compound, symmetry, system, functional, remark, result, experimental value
N2Pt, Pa-3, biaxially strained by +0.8% in the (001) plane, HSE06 hybrid DFT, doubtful, directionally averaged hole effective mass (harmonic mean) 0.272 mₑ, -
GePd2, I4/mmm, -, PET-MAD-S 1.6 (machine-learned potential), doubtful: it relaxed to a cell whose proportions differ from the given one's by over 8%, bulk modulus B_0 139 GPa, -
UCoAl4, P-62m, +3% uniaxial strain along [0001], PBEsol+SOC, doubtful, D(E) averaged from about 0.4 eV below to about 0.4 eV above E_F 1.152 states/eV per atom; largest single-site spin moment (m_max) 1.084 Bohr magnetons; maximum absolute m_orb over all atomic sites 1.158 Bohr magnetons, -
Hf2V3Rh, R-3m, -1% biaxial strain in the (0001) plane, vdW-DF2, -, D(E) averaged from about 0.2 eV below to about 0.2 eV above E_F 0.793 states/eV per atom, -
Ag6CaGe2, P4/mmm, -, DFT (PBEsol), -, average volume per atom 18.5 Å³/atom, -
Be4Zn2Se5Te, P3m1, -, HSE06 hybrid DFT, -, calculated E_g 2.87 eV, -
SnGeSTe, Pm, -1.5% uniaxial strain along [010], TM, -, directionally averaged hole effective mass (harmonic mean) 0.302 mₑ, -
B11 AuTi, -, -, r2SCAN-L, -, D(E) averaged from about 0.2 eV below to about 0.2 eV above E_F 0.522 states/eV per atom; average v_F 3.991 10⁵ m/s, -
Pb2SrTe3, P-3m1, -, HSE12, -, bulk modulus B_0 40 GPa, -
Pd, Fm-3m, -, GFN1-xTB (tight binding), -, average volume per atom 15.8 Å³/atom, volume 14.71 Å³/atom (diffraction)
Fe2PdPtTe8, C2/m, biaxially strained by -1% in the (001) plane, PET-OMat-S (machine-learned potential), -, strain-induced change in total energy 0.957 meV/atom; average of the two in-plane principal stresses (tension taken as positive) -0.642 GPa, -
C2N4Si, Pn-3m, "+3.6% biaxial strain parallel to (111), zero out-of-plane strain", HSE06 hybrid DFT, -, calculated E_g 5.49 eV, -
Al4GdO12Y3, Pm, keeping the GdY3Sc4O12 lattice, HSE06 hybrid DFT, -, calculated E_g 6.00 eV, -
Cd2Si, Fm-3m, -, PET-OMAD-S (machine-learned potential), -, polycrystalline P-wave velocity 3.596 km/s; transverse elastic wave velocity in the polycrystal 1.520 km/s; Θ_D (elastic) 184.1 K, -
CoO4V, Cmmm, "+2% biaxial strain parallel to (100), zero out-of-plane strain", r2SCAN meta-GGA, -, mean distance to the closest neighbouring atom 1.885 Å; shortest O–neighbor distance in the first coordination shell 1.871 Å; longest center-to-vertex distance in the O coordination polyhedron 1.938 Å, -
Ga3Ge2RuSc3, P-62m, -, r2SCAN meta-GGA, -, D(E) averaged from about 0.2 eV below to about 0.2 eV above E_F 0.246 states/eV per atom, -